DFT results

When cubic HfO2 (Fm-3m) is calculated with HSE06@PBE, the computed smallest direct gap is 5.527 eV. As measured, HfO2 (monoclinic, P21/c) has a smallest direct gap of 5.61 eV (powder, 300 K, diffuse reflectance).
When GaAl2N2P (P21) (on the lattice of GaAl2N2As) is calculated with HSE06@PBE, the computed smallest direct gap is 3.295 eV.
When tetragonal FeMn2Pt (P4/mmm) (on the lattice of Mn2FeNi) is calculated with PBE, the density of states within about 0.2 eV of the Fermi level is 1.079 states/eV per atom, the spin polarisation near the Fermi level is 11.63 % and the largest spin moment on one atom is 3.481 μB.
We ran PET-OMat-S (machine-learned potential) on hexagonal C6Sn (P6/mmm) (remark: doubtful: it relaxed to a cell whose proportions differ from the given one's by over 8%; without LO-TO splitting) and found that its top optical phonon is 1632 cm-1.
When orthorhombic MgO2Sn (Pmm2) (Pmm2 order with 67% unlike pairs) is calculated with r²SCAN0, the computed band gap is 2.8 eV.
We ran PBEsol on CoFe (Cmmm) (+3% uniaxial strain along [100]) and found that its density of states within about 0.2 eV of the Fermi level is 0.914 states/eV per atom, its mean Fermi velocity is 3.597 10⁵ m/s, its spin polarisation near the Fermi level is -61.81 %, its largest spin moment on one atom is 2.577 μB, its energy relative to the unstrained cell is 3.885 meV/atom and its uniaxial stress, positive in tension is 3.905 GPa. Measurements on unstrained CoFe (Pm-3m) find an ordered moment of 2.9 μB (for Fe).
When orthorhombic ordered In0.4Ga0.4Al0.2As (F222) (Imm2 order with 0% unlike pairs) is calculated with MACE-MPA-0 (machine-learned potential), the energy relative to the Imm2 order with 40% unlike pairs is -3.422 meV/atom.
When rhombohedral KS2Sb (R-3m) is calculated with r²SCAN, the volume is 26 Å³/atom.
We ran LDA on hexagonal FeNbSe4 (P-6m2) (+1.2% biaxial strain in the (0001) plane) and found that its density of states within about 0.2 eV of the Fermi level is 0.725 states/eV per atom, its spin polarisation near the Fermi level is -16.86 % and its largest spin moment on one atom is 1.574 μB.
When a sheet of GaSb (on the lattice of AlSb) is calculated with LDA+SOC (remark: doubtful), the work function is 4.3 eV.
We ran PBE on Zn2STe (P63mc) (P3m1 order with 50% unlike pairs) and found that its volume is 25 Å³/atom.
We ran PBE on Ca3TiCAs2 (P-6m2) and found that its net moment is 0.0 μB/atom.
We ran LDA on orthorhombic B4InZn (Pmmm) and found that its density of states within about 0.2 eV of the Fermi level is 0.148 states/eV per atom.
When monoclinic Br2Mn (C2/m) (at 1.5 GPa) is calculated with r²SCAN, the computed band gap is 2.6 eV. When Br2Mn (P-3m1) is measured, the band gap is 4.4 eV (film, 1 layer, 1.7 K, scanning tunnelling spectroscopy).
When galena (PbS) (Fm-3m) (+1.2% uniaxial strain along [001]) is calculated with PBEsol, the energy relative to the unstrained cell is 1.598 meV/atom and the uniaxial stress, positive in tension is 1.619 GPa.
We ran PBE on trigonal CuGeS5Sb2 (P3m1) and found that its density of states within about 0.2 eV of the Fermi level is 0.465 states/eV per atom.
When Hf2Cd (I4/mmm) (on the lattice of Ti2Cd) is calculated with TPSS, the density of states within about 0.2 eV of the Fermi level is 0.616 states/eV per atom and the mean Fermi velocity is 4.214 10⁵ m/s.
We ran LDA on trigonal CoTe2 (P-3m1) and found that its density of states within about 0.2 eV of the Fermi level is 0.498 states/eV per atom and its mean Fermi velocity is 5.868 10⁵ m/s.
When orthorhombic Au4In7Sb (Amm2) (at 1 GPa) is calculated with rVV10, the density of states within about 0.4 eV of the Fermi level is 0.320 states/eV per atom.
We ran r²SCAN on trigonal AgCr3O8Y (P3m1) and found that its net moment is 0.5 μB/atom.
When rhombohedral S2Se4Sn3 (R3) is calculated with LDA (remark: doubtful: it includes the strain energy of another functional's geometry), the energy of formation is -0.4 eV/atom.
We ran PBE on orthorhombic CN2TeZn6 (Pmn21) (+3.6% biaxial strain in the (100) plane, other dimensions held) and found that its hole mass (harmonic mean over directions) is 1.476 m_e, its energy relative to the unstrained cell is 9.927 meV/atom and its mean in-plane stress, positive in tension is 2.258 GPa.
We ran TPSS on monoclinic As6GaIn5 (Cm) and found that its volume is 28 Å³/atom.
We ran AM05 on orthorhombic Pb2Se6SnTi (Pmm2) (remark: doubtful: it includes the strain energy of another functional's geometry) and found that its energy of formation is -0.5 eV/atom.